DFT results

Compound & Space group & Functional & Bulk modulus K [GPa] & measured \\
\hline
Li$_5$Zn$_2$Ni$_3$In$_5$O$_{15}$ & No. 5 & DFT-r2SCAN & 141 & - \\
NiAu3O6 & R-3m & r2SCAN+U & 54 & - \\
titanium digermanide (TiGe$_2$) & No. 180 & DFT-r2SCAN & 125 & - \\
chalcopyrite zinc tin antimonide & - & r2SCAN+rVV10 & 50 & bulk modulus 52.6 GPa (polycrystal, from pulse-echo speeds of sound extrapolated to zero porosity) \\
MgRh$_2$TiO$_6$ & No. 7 & r2SCAN+U & 216 & - \\
LaNiSbO$_6$ & No. 149 & DFT-r2SCAN & 153 & - \\
Zn$_4$AlO$_5$ & No. 82 & DFT-r2SCAN & 145 & - \\
CaV2O4 & P21 & r2SCAN+U & 126 & - \\
Ni$_3$CuGe$_6$ & No. 139 & DFT-r2SCAN & 122 & - \\
FeBe$_4$Al & No. 216 & DFT (LDA) & 170 & - \\
InNbBr$_6$ & No. 149 & r2SCAN+rVV10 & 12 & - \\
ScAlN2 & Pmc21 & DFT-r2SCAN & 159 & - \\
Hf$_2$BN & No. 166 & DFT-r2SCAN & 222 & - \\
CeNI & No. 129 & r2SCAN+rVV10 & 38 & - \\
CdZn3Mn4S8 & P1 & DFT-r2SCAN & 66 & - \\
Nb$_3$SI$_7$ & No. 12 & r2SCAN+D4 & 16 & - \\
YGa & No. 63 & DFT-r2SCAN & 72 & - \\
Zr$_2$TiS$_3$Br$_3$ & No. 59 & r2SCAN+rVV10 & 36 & - \\
CaFeN & P42/mmc & DFT-r2SCAN & 98 & - \\
Li2AuSn2 & I41/amd & DFT-r2SCAN & 49 & - \\
zinc-blende silver iodide & - & r2SCAN+rVV10 & 32 & bulk modulus 24.3 GPa (zincblende) \\
CaMgAl$_4$C$_4$ & No. 164 & DFT-r2SCAN & 138 & - \\
Y$_3$GeSe$_2$ & No. 71 & DFT-r2SCAN & 76 & - \\
CaY$_2$S$_3$ & No. 12 & DFT-r2SCAN & 86 & - \\
Sc$_4$AsSe$_3$ & No. 164 & DFT-PBEsol & 91 & - \\
Mg2CdIn6Ge3P12 & I-42m & DFT-r2SCAN & 70 & - \\
Fe$_3$O$_2$F$_4$ & No. 136 & r2SCAN+U & 142 & - \\
Po$_3$Se$_4$ & No. 152 & r2SCAN+rVV10 & 32 & - \\
Pd$_4$Be$_7$Si & No. 164 & DFT-r2SCAN & 175 & - \\
SrHoNiH5 & P21/c & DFT-r2SCAN & 54 & - \\
Os2Ir3Ga2Al7 & P-4n2 & DFT-r2SCAN & 189 & - \\
Ag2InBTe4 & I-4, tetragonal & DFT-r2SCAN & 50 & - \\